PET-OMAD-S (machine-learned potential) predicts that ZnSbAs2 (space group No. 8) (remark: without LO-TO splitting) has a highest zone-center phonon of 209 cm⁻¹.
r2SCAN gives Cd2Sn3O8 (space group No. 12) (at 3 GPa) (remark: without LO-TO splitting) a highest zone-center phonon of 662 cm⁻¹.
rVV10 predicts that NbO2At (space group Cmcm) (remark: without LO-TO splitting) has a highest zone-center phonon of 690 cm⁻¹.
r2SCAN predicts that Zn4S2SeTe (space group No. 121) (remark: without LO-TO splitting) has a highest zone-center phonon of 293 cm⁻¹.
r2SCAN predicts that BaYB2O6 (space group No. 148) (on the lattice of BaScB2O6) (remark: without LO-TO splitting) has a highest zone-center phonon of 1302 cm⁻¹.
r2SCAN predicts that ZrTi2AgIn2 (space group No. 139) (remark: without LO-TO splitting) has a highest zone-center phonon of 247 cm⁻¹.
MACE-MPA-0 (machine-learned potential) predicts that TiNbMo4 (space group F-43m) (remark: without LO-TO splitting) has a highest zone-center phonon of 237 cm⁻¹.
PET-OMAD-S+D3(BJ) (machine-learned potential) predicts that rhombohedral potassium metaniobate (+1% uniaxial strain along [1-100]) (remark: doubtful: the cells may differ in a second way, such as a distortion that only some of them made, so their differences needn't come from the stated change; without LO-TO splitting) has a highest zone-center phonon of 563 cm⁻¹. Measurements on unstrained KNbO3 (R3m) find a highest zone-centre phonon of 600 cm⁻¹ (A1(TO) frequency).
PBEsol gives Mg2ScZn (space group No. 99) (remark: without LO-TO splitting) a highest zone-center phonon of 239 cm⁻¹.
rVV10 predicts that GeBiSe3 (space group No. 148) (on the lattice of SiBiSe3) (remark: without LO-TO splitting) has a highest zone-center phonon of 294 cm⁻¹.
PET-OMat-S+D3(BJ) (machine-learned potential) predicts that lithium gallium diselenide (space group No. 122) (remark: without LO-TO splitting) has a highest zone-center phonon of 369 cm⁻¹.
PBEsol gives In2AlP2As (space group No. 8) (at 2 GPa) (remark: without LO-TO splitting) a highest zone-center phonon of 418 cm⁻¹.
r2SCAN gives AgCNS (space group R3m) (+1.5% uniaxial strain along [1-100], other dimensions held) (remark: without LO-TO splitting) a highest zone-center phonon of 2202 cm⁻¹. When unstrained AgCNS (C2/c) is measured, the highest zone-centre phonon is 2150 cm⁻¹ (powder, Raman).
MACE-MPA-0 (machine-learned potential) gives Mg2CdHgS3Se (space group Pm) (remark: without LO-TO splitting) a highest zone-center phonon of 310 cm⁻¹.
HSE06 gives Sc6Al2O (space group Fm-3m) (remark: without LO-TO splitting) a highest zone-center phonon of 426 cm⁻¹.
PBEsol predicts that ordered Cd0.5Hg0.5Se (space group No. 8) (-1.5% biaxial strain in the (001) plane) (remark: without LO-TO splitting) has a highest zone-center phonon of 185 cm⁻¹.
r2SCAN gives β-trisilicon tetranitride (at 3 GPa) (remark: without LO-TO splitting) a highest zone-center phonon of 1083 cm⁻¹. In the lab, Si3N4 (P63/m) at ambient pressure shows a highest zone-centre phonon of 1047 cm⁻¹ (Raman).
r2SCAN predicts that scandium orthotantalate (space group No. 14) (remark: without LO-TO splitting) has a highest zone-center phonon of 865 cm⁻¹.
HSE06 predicts that Pd5Ag3 (space group No. 65) (+1.6% uniaxial strain along [010]) (remark: without LO-TO splitting) has a highest zone-center phonon of 199 cm⁻¹.
HSE06 gives ordered ZnSe0.125Te0.875 (space group No. 156) (-1% biaxial strain in the (10-10) plane) (remark: without LO-TO splitting) a highest zone-center phonon of 227 cm⁻¹.
HSE12+SOC gives B2 AuMg (+0.75% biaxial strain in the (001) plane) (remark: doubtful: the k-mesh, or the interpolation on it, may be too coarse; without LO-TO splitting) a highest zone-center phonon of 200 cm⁻¹.
PBEsol gives SrNiSeO6 (space group P312) (remark: without LO-TO splitting) a highest zone-center phonon of 699 cm⁻¹.
r2SCAN gives Cr2Ir (space group No. 63) (+3.38% shear strain between [100] and [010]) (remark: without LO-TO splitting) a highest zone-center phonon of 283 cm⁻¹.
PET-OMat-S (machine-learned potential) predicts that V6Mo3MnCr2 (space group No. 65) (+1.2% uniaxial strain along [010]) (remark: without LO-TO splitting) has a highest zone-center phonon of 316 cm⁻¹.